First-principles data

KH2PO3S [Cm] | LDA | volume: 13.2 Å³/atom; vs measured: volume = 14.40 Å³/atom (293 K, diffraction)